Computed values

Q: What does mBEEF give for Ga2Al3P3As2 (Imm2)?
A: The V/N is 21.4 Å^3/atom.

Q: What does HSE12s+SOC give for BiNbO4 (P2/c) (on the lattice of InNbO4) (remark: without LO-TO splitting)?
A: The top zone-centre optical mode is 847 1/cm.
Experimentally, unstrained BiNbO4 (Pnna) has a highest zone-centre phonon of 894 cm⁻¹ (powder, Raman scattering at room temperature).

Q: What does r2SCAN meta-GGA give for Sc2Ir3Ga (R-3m) (on the lattice of Y2Ir3Ga)?
A: The bulk resistivity × MFP, c direction is 8.810 10⁻¹⁶ Ω m².

Q: What does r2SCAN meta-GGA give for Sn2HgO2Cl2 (C2/m)?
A: The average distance from Sn to its 3 nearest neighbors is 2.296 Å.

Task: estimate the HSE06 hybrid DFT result for In2GaAlO6 (No. 187) (under an applied pressure of 20 GPa).
Answer: calculated lowest direct bandgap 4.611 eV

Q: What does DFT-LDA give for K2BeO2 (I4/mmm)?
A: The mh* (harmonic average over directions) is 2.131 m₀.

Task: estimate the DFT (PBEsol) result for CuGaBr4 (No. 82) (remark: doubtful).
Answer: mh* (harmonic average over directions) 1.798 m₀

Q: What does HSE06 hybrid DFT give for BaZrN2 (No. 129)?
A: The calculated lowest direct bandgap is 2.075 eV.
In the lab, it shows a smallest direct gap of 1.99 eV (298 K, diffuse reflectance).

Task: estimate the DFT (PBEsol) result for CsRb2MgBr5 (No. 71) (biaxially strained by -0.75% in the (100) plane) (remark: without LO-TO splitting).
Answer: top zone-centre optical mode 233 1/cm

Task: estimate the r2SCAN meta-GGA result for KLiSnS2 (No. 12).
Answer: ε(0) 8.9

Q: What does r2SCAN meta-GGA give for Cs2PtCl2Br2 (Pmm2)?
A: The V/N is 39.8 Å^3/atom.

Q: What does r2SCAN meta-GGA give for Al5PSb4 (No. 82)?
A: The mh* (harmonic average over directions) is 0.243 m₀.